ZrCl4 (#13)
functional: DFT (PBEsol)
a-axis length: 6.617 angstrom
b: 7.773 angstrom
unit-cell edge length c: 6.213 angstrom
angle β between lattice vectors a and c: 107.21 degrees
experiment: a = 6.361, b = 7.407, c = 6.256 Å (X-ray diffraction, on the paper's own axes)

Hg3AsS4Cl (#186)
functional: HSE06+D3
a-axis length: 7.440 angstrom
unit-cell edge length c: 8.760 angstrom
experiment: a = 7.451, c = 9.003 Å (hexagonal)

alamosite (PbSiO3)
functional: vdW-DF3-opt2
a-axis length: 11.213 angstrom
b: 7.050 angstrom
unit-cell edge length c: 13.009 angstrom
angle β between lattice vectors a and c: 119.45 degrees
experiment: a = 11.195, b = 7.037 Å (single crystal, single-crystal X-ray diffraction, on the paper's own axes)

Zn3P2S8 (#118)
functional: r2SCAN0
a-axis length: 7.842 angstrom
unit-cell edge length c: 9.070 angstrom
experiment: a = 7.823, c = 9.053 Å (diffraction)

CuLa3O2S3 (#62)
functional: revPBE
a-axis length: 14.204 angstrom
b: 3.973 angstrom
unit-cell edge length c: 12.693 angstrom
experiment: a = 14.032, b = 3.934, c = 12.521 Å (diffraction, on the paper's own axes)

tetragonal CsPb2Br5 (I4/mcm)
functional: DFT (r2SCAN)
a-axis length: 8.529 angstrom
unit-cell edge length c: 15.548 angstrom
experiment: a = 8.476, c = 15.197 Å (powder XRD)

DyVO4 (I41/amd)
functional: optB86b-vdW
a-axis length: 7.136 angstrom
unit-cell edge length c: 6.280 angstrom
experiment: a = 7.148, c = 6.308 Å (powder)

pyrite-type NiS2 (#205)
functional: revPBE+D3
remark: D3 may have made this false
a-axis length: 5.528 angstrom
experiment: a = 5.687 Å

chalcopyrite InAgS2 (#122)
functional: hybrid DFT (HSE06)
a-axis length: 5.914 angstrom
unit-cell edge length c: 11.351 angstrom
experiment: a = 5.828, c = 11.19 Å (chalcopyrite, 298 K, low-temperature form)

Cd3Cs2Te4 (#72)
functional: DFT (r2SCAN)
a-axis length: 6.808 angstrom
b: 13.270 angstrom
unit-cell edge length c: 15.718 angstrom
experiment: a = 6.667, b = 13.01, c = 15.39 Å (diffraction, on the paper's own axes)

SnBa2CsS4Cl (#14)
functional: MS2
a-axis length: 10.034 angstrom
b: 8.906 angstrom
unit-cell edge length c: 12.662 angstrom
angle β between lattice vectors a and c: 90.95 degrees

NaScSe2O6 (#62)
functional: DFT (PBEsol)
a-axis length: 12.696 angstrom
b: 5.503 angstrom
unit-cell edge length c: 8.160 angstrom
experiment: a = 12.807, b = 5.465, c = 8.141 Å (298 K, diffraction, on the paper's own axes)